DFT results

TiGeSi (C2/c), (001) surface, 10.9 Å film
functional: DFT (LDA)
electronic density of states near the Fermi level (within about 0.2 eV): 0.690 states/eV per atom

FeCoB₂ (Pmc2₁), (010) face, slab thickness = 7.8 Å
functional: DFT-PBEsol
electronic density of states near the Fermi level (within about 0.2 eV): 0.776 states/eV per atom
near-EF spin polarization: -27.01 %
largest local magnetic moment (spin contribution): 1.967 Bohr magnetons

HfZr₂N₃ (Immm), (001) face, slab thickness = 4.8 Å
functional: DFT-PBE
electron work function: 3.08 eV

WSSe (R3m), atomically thin sheet, 3 monolayers
functional: PBE+D3(BJ)
calculated minimum vertical band gap: 0.703 eV
measured: WSSe (alloy, P63/mmc): optical gap = 1.77 eV (1 layer, micro-photoluminescence peak)

CaCdSn₂O₆ (R3)
functional: PBEsol+D3
hole effective mass (harmonic mean over directions): 2.088 m0

CSi₂ (P3m1), (112̄0) face, slab thickness = 9.6 Å
functional: DFT-PBEsol
electron work function: 4.42 eV

CdZn3Se4 (Cm)
functional: SevenNet-0 (machine-learned potential)
cell volume per atom: 25.1 Å³ per atom

AgAl (R3̄m), (112̄0) face, slab thickness = 5.8 Å
functional: PET-MAD-S 1.6 (machine-learned potential)
surface energy per unit area: 1.04 J/m^2

ordered ZnS₀.₅Se₀.₅ (R3m), (112̄0) face, slab thickness = 7.8 Å
functional: DFT-PBEsol
VBM depth below vacuum: 5.86 eV

NiFe (R3̄m), (101̄0) face, slab thickness = 5.0 Å
functional: DFT (LDA)
electronic density of states near the Fermi level (within about 0.2 eV): 1.110 states/eV per atom
near-EF spin polarization: -67.94 %
largest local magnetic moment (spin contribution): 2.980 Bohr magnetons

Al2NP (R3m)
functional: hybrid DFT (HSE06)
calculated largest Eg near the Fermi energy: 0.200 eV
calculated HOMO-LUMO energy gap ΔEHL: 0.200 eV

SrPbZrTiO₆ (I4̄), (100) face, slab thickness = 5.7 Å
functional: revPBE
remark: doubtful: it includes the strain energy of another functional's geometry
surface energy per unit area: 0.64 J/m^2